Calculated properties

GGA-PBEsol run on magnesium zinc oxide MgZn2O3 (space group Cm), at the lattice parameters of CdZn2O3 finished: electron effective mass m* = 0.20 mₑ
GGA-PBE run on MgTiO3 (space group C2/m), +3% biaxial strain in the (001) plane (remark: doubtful) finished: electron effective mass m* = 4.58 mₑ
PBE0@PBE run on BaTeO4 (space group F-43m) finished: calculated electronic band gap = 4.54 eV
GGA-PBEsol run on Au2GeS3 (space group Imm2) finished: calculated density = 7.290 g/cm^3, average nearest-neighbor distance = 2.319 angstrom, cell length a = 4.060 angstrom, unit cell dimension b = 11.37 angstrom, lattice constant c = 5.553 angstrom, shortest interatomic distance involving Au = 2.387 angstrom
PET-MAD-S 1.6+D3(BJ) (machine-learned potential) run on GaAlP2 (space group P3m1), on the lattice of GaAlAs2 finished: Hill shear modulus = 45.12 GPa, VRH-averaged elastic modulus E = 105.0 GPa, elastic constant C11 = 118.0 GPa, elastic constant C12 = 26.52 GPa, elastic constant C13 = 11.93 GPa, elastic constant C33 = 131.8 GPa
PBE0@PBE run on anti-Ruddlesden-Popper Ba4Sb2O (space group I4/mmm) finished: calculated min. direct gap = 1.855 eV
GGA-PBEsol run on La-Fe-Ni compound LaFeNi4 (space group P-6m2) finished: D(E) averaged from about 0.2 eV below to about 0.2 eV above EF = 1.006 states/eV per atom, spin polarization near the Fermi level = -55.88 %, maximum local spin moment = 2.510 Bohr magnetons; vs experiment: LaFeNi4 (alloy, P6/mmm): ordered moment = 2.11 μB (for Fe, 20 K, neutron powder diffraction)
GGA-PBEsol run on ordered Cd0.75Zn0.25Te0.5Se0.5 (space group Pm), -1.5% (001) biaxial strain finished: calculated electronic band gap = 0.36 eV
AM05 run on cadmium sulfide CdS (space group P63mc), at the lattice parameters of CdSe finished: elastic constant C33 = 58.23 GPa, elastic constant C44 = 16.84 GPa, Poisson's ratio from the Hill-averaged bulk and shear moduli = 0.226, polycrystalline longitudinal sound velocity = 3.603 km/s, transverse sound velocity vt of the polycrystalline aggregate = 2.143 km/s, Debye temperature from elastic constants = 229.8 K; vs experiment: unstrained CdS (P63mc): Poisson's ratio = 0.38, longitudinal speed of sound = 4.25 km/s (single crystal, low temperature, resonant Brillouin scattering), transverse speed of sound = 1.79 km/s; unstrained CdS (hexagonal, P63mc): C33 = 93.61 GPa (single crystal, 298 K), Debye temperature = 215 K; unstrained CdS (wurtzite, P63mc): C44 = 15.04 GPa
GGA-PBE run on ordered Zn0.5Cd0.5Se0.25Te0.75 (space group R3m), -3.6% (0001) biaxial strain finished: cell length a = 4.291 angstrom, lattice constant c = 44.79 angstrom, calculated density = 5.700 g/cm^3, average nearest-neighbor distance = 2.624 angstrom, minimum first-shell coordination distance d_min of Cd = 2.664 angstrom, longest Cd–X distance (X = first-shell neighbor) = 2.850 angstrom
GGA-PBE run on PbNbCSn (space group P3m1), at 2 GPa (remark: doubtful) finished: lattice constant c = 8.429 angstrom, minimum first-shell coordination distance d_min of Nb = 1.982 angstrom, longest Nb–X distance (X = first-shell neighbor) = 1.982 angstrom
r²SCAN run on Nb-Mo compound NbMo2 (space group P-3m1) finished: mean atomic volume = 16.9 Å³ per atom
GGA-PBE run on Mo-Ru compound MoRu3 (space group P3m1), under uniaxial strain of +3% in the [0001] direction, other dimensions fixed finished: D(E) averaged from about 0.4 eV below to about 0.4 eV above EF = 0.981 states/eV per atom, ΔE vs. the undeformed cell = 20.64 meV/atom, longitudinal stress in uniaxial tension (+) or compression (−) = 15.15 GPa
GGA-PBE run on Ga2Al2P3As (space group Amm2), -2.4% uniaxial strain along [010] (remark: doubtful) finished: ε(0) = 12.0
PBE+D3(BJ) run on ordered SnS0.5Se1.5 (space group P3m1) finished: Hill shear modulus = 20.51 GPa, VRH-averaged elastic modulus E = 51.44 GPa, elastic constant C11 = 108.0 GPa, elastic constant C12 = 29.90 GPa, elastic constant C13 = 16.85 GPa
GGA-PBEsol run on α-B6O, ε_[1-100] = +0.8%, uniaxial (remark: doubtful) finished: hole conductivity effective mass (directional harmonic mean) = 0.538 mₑ